First-principles data

VCl3, nanosheet / r2SCAN / largest spin moment on one atom 1.840 μB
LuVO3 in Pm-3m / HSE06 (remark: doubtful) / largest spin moment on one atom 1.366 μB [observed: LuVO3 (Pnma): ordered moment 1.2 μB (single crystal, for V, single-crystal neutron diffraction and spherical neutron polarimetry)]
ordered MnSe0.5Te0.5 in P2/m, #10 / PBEsol / largest spin moment on one atom 4.243 μB
Cr2S3 in R-3, #148, uniaxially strained by +0.8% along [0001] / LDA / largest spin moment on one atom 2.043 μB / energy relative to the unstrained cell 0.274 meV/atom / uniaxial stress, positive in tension 0.748 GPa [observed: unstrained Cr2S3 (β, R-3): ordered moment 1.82 μB (for Cr, 4.2 K, Cr III site)]
K2Ni2Ta4O13 in C2/m, #12 / PBE+U / largest spin moment on one atom 1.800 μB
EuPtGe3 in I4mm, #107 / PBEsol / largest spin moment on one atom 6.512 μB
EuSrNb4O12 in Amm2, #38 / PBE+U / largest spin moment on one atom 6.680 μB
NaMnO2 in P-1, #2, ε_biax = -3% in the (001) plane, all other strains zero / PBE / largest spin moment on one atom 3.728 μB [observed: unstrained NaMnO2 (P-1): ordered moment 2.92 μB (for Mn, neutron powder diffraction)]
MnAs2O6 in P-31m / PBE0 / largest spin moment on one atom 4.622 μB
Pb2TiRuO6 in Pmm2, #25 / vdW-DF-cx / largest spin moment on one atom 0.430 μB
La2TiNiO6 in Fm-3m, #225 / LDA / largest spin moment on one atom 1.498 μB [observed: La2TiNiO6 (P21/c): ordered moment 2.05 μB (for Ni, 1.5 K, neutron powder diffraction)]
high-temperature clinopyroxene LiCrSi2O6, FM / PBE / largest spin moment on one atom 2.352 μB [observed: LiCrSi2O6 (monoclinic pyroxene, low-temperature, P21/c): ordered moment 2.06 μB (powder, for Cr, neutron diffraction)]
CdCl2-type NiCl2 in R-3m, +2% biaxial strain in the (0001) plane / rev-vdW-DF2 / largest spin moment on one atom 1.429 μB / energy relative to the unstrained cell 4.957 meV/atom / mean in-plane stress, positive in tension 2.265 GPa [observed: unstrained NiCl2 (CdCl2 type, R-3m): ordered moment 2.11 μB (for Ni)]
CdCuCoF6 in P-31c / r2SCAN / largest spin moment on one atom 2.820 μB
KNaFe2F7 in Imm2, #44 / PBE+U / largest spin moment on one atom 4.420 μB
LaBi2FeO6 in R3, #146 / SCAN / largest spin moment on one atom 4.087 μB